{"formula": "Mn3Ni2PtSb3", "sg": "P3m1", "xc": "DFT-PBEsol", "electronic density of states near the Fermi level (within about 0.2 eV) [states/eV per atom]": 0.247, "spin polarization near E_F [%]": 91.80, "maximum spin magnetic moment on a single atom [μB]": 3.697}
{"formula": "AgC2Li3O6", "sg": "C2/m", "case": "at 12 GPa", "xc": "DFT-PBEsol", "electron band mass [mₑ]": 1.02}
{"formula": "Br6Cs2CuPb", "sg": "Fm-3m", "xc": "PET-OMat-S (machine-learned potential)", "frequency of the lowest Γ-point optical mode (negative values denote imaginary frequencies) [1/cm]": 22.34}
{"formula": "Br2CsTl", "sg": "P-3m1", "xc": "PET-MAD-S 1.6 (machine-learned potential)", "frequency of the lowest Γ-point optical mode (negative values denote imaginary frequencies) [1/cm]": 27.59}
{"formula": "WMoCo6", "sg": "P-6m2", "case": "at 10 GPa", "xc": "DFT-PBEsol", "volume change [%]": -3.079}
{"formula": "Cl6CsNaPb2", "sg": "P4/mmm", "xc": "PET-OMat-S+D3(BJ) (machine-learned potential)", "E_form [eV atom⁻¹]": -1.6}
{"formula": "MgSn2Te4Zn", "sg": "Pm", "case": "at 3 GPa", "xc": "DFT-PBEsol", "V/N [Å³/atom]": 30}
{"formula": "MgIn3", "sg": "P4/mmm", "case": "started as P4/mmm", "xc": "DFT (LDA)", "remark": "doubtful; without LO-TO splitting", "highest-frequency Γ mode without LO–TO splitting [1/cm]": 210}
{"formula": "AlGaS6Sc2", "sg": "R3", "xc": "DFT-PBE", "hole effective mass (harmonic mean over directions) [mₑ]": 0.413}
{"formula": "CdSiN2", "sg": "R3m", "case": "at 16 GPa", "xc": "MACE-MPA-0 (machine-learned potential)", "remark": "without LO-TO splitting", "highest-frequency Γ mode without LO–TO splitting [1/cm]": 1069}
{"formula": "Hf2ZrGeO8", "sg": "Cm", "xc": "DFT-PBEsol", "remark": "doubtful", "hole effective mass (harmonic mean over directions) [mₑ]": 5.021}
{"formula": "Al2PSb", "sg": "P-4m2", "case": "+1.2% shear strain between [110] and [001]", "xc": "DFT-PBEsol", "remark": "without LO-TO splitting", "highest-frequency Γ mode without LO–TO splitting [1/cm]": 383}
{"formula": "indium(II) sulfide", "sg": "Pm-3m", "xc": "DFT-PBEsol", "E_form [eV atom⁻¹]": -0.2, "measured": "InS (Pnnm): formation enthalpy = -133.9 kJ/mol (298 K)"}
{"formula": "rhombohedral chromic bromide", "case": "-1.5% biaxial strain in the (0001) plane", "xc": "vdW-DF-C09", "hole effective mass (harmonic mean over directions) [mₑ]": 2.722, "maximum spin magnetic moment on a single atom [μB]": 3.051, "measured": "unstrained CrBr3 (rhombohedral layered, R-3): ordered moment = 2.74 μB (for Cr, 6 K, neutron powder diffraction)"}
{"formula": "CHgRu3", "sg": "Pm-3m", "case": "-3% uniaxial strain along [110], other dimensions held", "xc": "DFT-PBE", "electronic density of states near the Fermi level (within about 0.2 eV) [states/eV per atom]": 1.294, "strain energy [meV/atom]": 15.06, "uniaxial stress (tension positive) [GPa]": -12.55}
{"formula": "CdZnSe2", "sg": "P3m1", "xc": "DFT (LDA)", "remark": "without LO-TO splitting", "highest-frequency Γ mode without LO–TO splitting [1/cm]": 225}
{"formula": "zinc hexafluorostannate", "sg": "Pm", "case": "-4.5% biaxial strain in the (100) plane", "xc": "PBE0@PBE", "theoretical E_g^dir [eV]": 4.976}
{"formula": "GeNi6Si", "sg": "P4/mmm", "case": "-2% biaxial strain in the (001) plane", "xc": "DFT-PBE", "unit-cell edge length a [angstrom]": 3.471, "c [angstrom]": 7.230, "D_calc [g/cm^3]": 8.635, "mean nearest-neighbor separation [angstrom]": 2.454, "shortest Ni–X distance (X in the first shell) [angstrom]": 2.454, "longest Ni–X distance (X = first-shell neighbor) [angstrom]": 2.541}
{"formula": "BiO4Re", "sg": "Cmcm", "xc": "DFT (LDA)", "electronic density of states near the Fermi level (within about 0.4 eV) [states/eV per atom]": 0.234}
{"formula": "MgO6Sc2Sn", "sg": "P-6m2", "xc": "MACE-MPA-0+D3(BJ) (machine-learned potential)", "E_form [eV atom⁻¹]": -2.8}
{"formula": "Li2SnMoO6", "sg": "R-3", "case": "-3% biaxial strain in the (0001) plane", "xc": "DFT (LDA)", "frequency of the lowest Γ-point optical mode (negative values denote imaginary frequencies) [1/cm]": 176.6}
{"formula": "NiCuAl2", "sg": "P4/mmm", "case": "-2% biaxial strain in the (001) plane", "xc": "revPBE", "electronic density of states near the Fermi level (within about 0.2 eV) [states/eV per atom]": 0.222, "average band velocity magnitude at E_F [10⁵ m/s]": 8.853}
{"formula": "indium mononitride", "sg": "P63/mmc", "xc": "DFT-PBEsol", "D_calc [g/cm^3]": 8.245, "mean nearest-neighbor separation [angstrom]": 2.344, "unit-cell edge length a [angstrom]": 3.235, "c [angstrom]": 11.45, "average nearest-neighbor distance at the 6-coordinate In site [angstrom]": 2.353, "measured": "InN (wurtzite, P63mc): density = 6810 kg/m³, or 6.81 g/cm³ (300 K)"}
{"formula": "indium monochloride", "case": "2D form", "xc": "RPBE", "E_vac − E_CBM [eV]": 2.1}
{"formula": "Al4Ga4NP7", "sg": "Cm", "xc": "rev-vdW-DF2", "theoretical E_g^dir [eV]": 0.245}
{"formula": "NbRu2Al", "sg": "Fm-3m", "case": "at 3 GPa", "xc": "RPBE", "V/N [Å³/atom]": 15, "measured": "NbRu2Al (Fm-3m) at ambient pressure: volume = 14.43 Å³/atom (diffraction)"}
{"formula": "awaruite (FeNi3)", "case": "+1% uniaxial strain along [001], other dimensions held", "xc": "DFT (LDA)", "spin polarization near E_F [%]": -61.90, "maximum spin magnetic moment on a single atom [μB]": 2.717, "strain energy [meV/atom]": 1.001, "uniaxial stress (tension positive) [GPa]": 3.411, "measured": "unstrained FeNi3 (Pm-3m): ordered moment = 2.97 μB (for Fe, neutron diffraction)"}
{"formula": "Ge3Si3Sn2", "sg": "R3m", "xc": "DFT-PBEsol", "unit-cell edge length a [angstrom]": 4.099, "c [angstrom]": 40.32, "D_calc [g/cm^3]": 4.581, "mean nearest-neighbor separation [angstrom]": 2.456}
{"formula": "SiO2", "sg": "P6222", "case": "+2.4% biaxial strain in the (10-10) plane", "xc": "DFT-PBEsol", "strain energy [meV/atom]": 9.865, "average in-plane normal stress (+ tensile, − compressive) [GPa]": 4.914}
{"formula": "B4InSb5", "sg": "Cm", "xc": "DFT (LDA)", "electronic density of states near the Fermi level (within about 0.2 eV) [states/eV per atom]": 0.099}
{"formula": "sodium tetrahydroxoborate", "sg": "P21/c", "case": "at 0.5 GPa", "xc": "PBE0@PBE", "theoretical E_g^dir [eV]": 7.841}
{"formula": "Hf2N2Te", "sg": "P-3m1", "xc": "DFT (r2SCAN)", "D_calc [g/cm^3]": 10.48, "mean nearest-neighbor separation [angstrom]": 2.332, "unit-cell edge length a [angstrom]": 3.653, "c [angstrom]": 7.028, "average nearest-neighbor distance at the 12-coordinate Te site [angstrom]": 3.229}